Calculated properties

HgZnSeTe [P1] was studied in HSE06, where its computed max. energy gap near EF equals 0.821 eV and its computed energy of the lowest unoccupied state relative to the highest occupied state equals 0.821 eV. Within GGA-PBEsol, Zr4C2O [C2/m] (remark: without LO-TO splitting) is found to have a highest phonon wavenumber at q = 0 (without LO–TO splitting) of 606 cm^-1. CaAlAsO [P63mc] was studied in HSE06, where its computed band-gap energy equals 2.85 eV. Within AM05, In2BiSbS4 [P2/m] (remark: doubtful: it includes the strain energy of another functional's geometry) is found to have a ΔH_mix relative to InBiS2 (R-3m) and InSbS2 (R-3m) of -1.014 meV/atom. Within GGA-PBEsol, a neutral Li-on-Sb antisite (Li(Sb)) in NaLi2Sb [Fm-3m] (32-atom cell) (remark: doubtful: the moment doesn't fit the electron count, so bands are partly filled on this k-mesh) is found to have a total spin magnetic moment of the cell of 0.846 μB and a maximum atom-resolved spin moment of 0.136 μB. The (11-20) surface of Pt2Ni3Sn4 [P3m1] (6.2 Å film) was studied in r²SCAN, where its electron work function equals 4.63 eV. Within r²SCAN, the (001) surface of TaNb11 [Immm] (4.9 Å film) is found to have a computed band-gap energy of 0.00 eV. TaNb2VN4 [P3m1] was studied in r²SCAN+D3(BJ)-ATM, where its mean density of states in a window of roughly ±0.4 eV centred on EF equals 0.130 states/eV per atom. Within r²SCAN, Al4Te5S [Cm] is found to have a formation energy from the elements of -0.66 eV/atom. A Cd substitutional on Ag (Cd(Ag)) in Ag3VS3Se [R3m] (1 in 12) was studied in r²SCAN, where its substitution energy equals -0.60 eV. As measured, BaMoO4 (I41/a) has a volume of 16.67 Å³/atom (298 K, diffraction). Within PET-MAD-S 1.6 (machine-learned potential), BaMoO4 [P2_1/m] is found to have an atomic volume of 17.2 Å^3/atom. An As substitutional on N (As(N)) (next to 5 Ta) in Ta5MoN6 [P31m] (1 in 18) was studied in GGA-PBEsol (remark: doubtful: two programs disagree under PBEsol), where its substitution energy equals 6.05 eV.